Calculated properties

Within MACE-MPA-0 (machine-learned potential), LaN2 (Fm-3m) is found to have an average volume per atom of 16.6 Å^3/atom. Within optB86b-vdW, HgSeSn (R3m) is found to have a theoretical E_gap of 1.00 eV. TlTe2 (C2/m) was studied in PET-OMAD-S (machine-learned potential), where its bulk modulus K equals 17 GPa. AgScSe4Sn2 (P-1) (P-1 configuration) was studied in DFT (r2SCAN), where its E − E(P2/m ordering) equals -32.22 meV atom⁻¹. Mg2LaPt (Cmcm) was studied in DFT (r2SCAN), where its a-axis length equals 4.325 Å, its lattice parameter b equals 10.46 Å, its cell length c equals 8.297 Å, its calculated density equals 6.770 g/cm³ and its mean nearest-neighbour distance equals 2.840 Å. Within PET-OMAD-S (machine-learned potential), TiBi (P213) is found to have an E_form of -0.24 eV atom⁻¹. Within RPA@r²SCAN, OSnZn3 (Pm-3m) (remark: doubtful: it includes the strain energy of another functional's geometry) is found to have an E_form of -0.24 eV atom⁻¹. HgIr4Tl3 (P4/mmm) was studied in hybrid DFT (HSE06) (remark: doubtful: it includes the strain energy of another functional's geometry), where its E_form equals 0.47 eV atom⁻¹. Zn2HgTe3 (P1) was studied in DFT (r2SCAN), where its distance from Hg to its farthest first-shell neighbor equals 3.151 Å. Within HSE06+D3(BJ), AuBiO2 (P2_1/m) is found to have a theoretical minimum direct band gap of 2.434 eV and an orientationally averaged effective hole mass (harmonic average) of 0.907 m0. Within N12, NpSi2 (C2/c) (+3% biaxial strain in the (010) plane, other dimensions held) is found to have a density of states N(E) averaged over approximately EF ± 0.4 eV of 1.695 states/eV per atom and a maximum spin magnetic moment on a single atom of 3.558 μB. Within DFT (PBEsol), ordered Mg0.2Hg0.8Se0.2Te0.8 (Imm2) (remark: without LO-TO splitting) is found to have a highest-frequency Γ mode without LO–TO splitting of 261 cm-1. Within hybrid DFT (HSE06), HfO2 (P4_2/nmc) (-1.6% [110] uniaxial strain) is found to have an a-axis length of 3.534 Å, a cell length c of 5.166 Å, a calculated density of 10.83 g/cm³, a mean nearest-neighbour distance of 2.046 Å, a d_min(O–first shell) of 2.046 Å and a distance from O to its farthest first-shell neighbor of 2.583 Å. Measurements on unstrained HfO2 (phase not stated) find a density of 10.108 g/cm³ (X-ray diffraction). Within DFT (PBEsol), AuBa2Ca (Pmmn) is found to have an average volume per atom of 41.7 Å^3/atom. Heusler Co2MnSi (+2% (111) biaxial strain) was studied in MS-PBEl, where its magnetic moment equals 1.25 μB/atom. In the lab, unstrained Co2MnSi (L2_1 Heusler, Fm-3m) shows a saturation moment per atom of 1.242 μB (5 K, SQUID magnetometry). Within r²SCAN+D3(BJ), C4H8N10O8 (P-1) is found to have a frequency of the lowest Γ-point optical mode (negative values denote imaginary frequencies) of 52.57 cm-1. Within r²SCAN+SOC, CoCl2 (Fm-3m) (remark: not the ground state) is found to have a magnetic moment of 1.00 μB/atom. Bi2O6Te (Cmce) (-2% (100) biaxial strain) was studied in hybrid DFT (HSE06), where its theoretical minimum direct band gap equals 2.897 eV. Co5Ge (P-3m1) (pressure: 10 GPa) was studied in SCAN+rVV10, where its density of states N(E) averaged over approximately EF ± 0.2 eV equals 0.748 states/eV per atom, its spin polarization P close to the Fermi level equals -57.12 % and its maximum spin magnetic moment on a single atom equals 1.991 μB. Within SCAN, Ta2Mo2AgCu3 (P4mm) (remark: doubtful: it includes the strain energy of another functional's geometry) is found to have an E_form of 0.23 eV atom⁻¹. RhSn2 (Fm-3m) was studied in rSCAN, where its theoretical E_gap equals 0.00 eV. Experiment gives RhSn2 (C16, I4/mcm) a band gap of 0 eV (a metal, no gap). Within DFT (PBEsol), Al6IrRhTa4 (P-3m1) is found to have a density of states N(E) averaged over approximately EF ± 0.4 eV of 0.544 states/eV per atom. Within DFT (r2SCAN), ordered Cd0.2Zn0.8S0.4Se0.6 (R3m) is found to have an E_form of -0.85 eV atom⁻¹. Within DFT (PBEsol), Mn2CoInN (P4/mmm) (-1% biaxial strain in the (001) plane) is found to have an a-axis length of 3.745 Å, a cell length c of 3.952 Å, a calculated density of 8.915 g/cm³, a mean nearest-neighbour distance of 2.049 Å, a d_min(Mn–first shell) of 1.873 Å and a distance from Mn to its farthest first-shell neighbor of 1.873 Å.